Computed values

formula & symmetry & functional & volume per atom [Å³/atom] & experiment \\
\hline
AgAuI2 & P-4m2 & r²SCAN & 34.6 & - \\
NbGaO₄ & C2/m, #12 & r²SCAN & 12.4 & NbGaO4 (C2): volume 12.59 Å³/atom (diffraction) \\
CaTiPd2 & P4/mmm & r²SCAN & 18.6 & - \\
ThGaN & Cmcm, #63 & r2SCAN+rVV10 & 20.6 & - \\